Computed values

Formula	Symmetry	Case	Functional	Remark	Result	experiment
PdPtMn$_2$	F-43m, cubic	-	DFT-PBE	not the ground state	density of states N(E) averaged over approximately E$_F$ ± 0.2 eV 1.084 states/eV per atom; mean Fermi speed 3.031 10⁵ m/s; spin polarization P close to the Fermi level -18.01 %; largest single-site spin moment (m$_{max}$) 3.637 μ_B	PdPtMn2 (L1_0 (CuAu-I type), Pt/Pd disordered, P4/mmm): ordered moment 4.093 μB (for Mn, 296 K, neutron powder diffraction)
Ga2AlBN4	Pm	-3% biaxial strain in the (001) plane	SevenNet-0 (machine-learned potential)	-	E$_{strain}$ 24.24 meV atom⁻¹; average in-plane stress (σ$_{xx}$ + σ$_{yy}$)/2 (tensile > 0) -13.54 GPa	-
Al$_3$SbAs$_2$	I-4m2, tetragonal	-	r²SCAN+rVV10	-	bulk modulus K 71 GPa	-
WMoSe$_2$Te$_2$	P-6m2, hexagonal	uniaxially strained by -2% along [11-20]	rev-vdW-DF2	-	E$_{strain}$ 4.591 meV atom⁻¹; σ$_{uniaxial}$ (tensile > 0) -3.229 GPa	-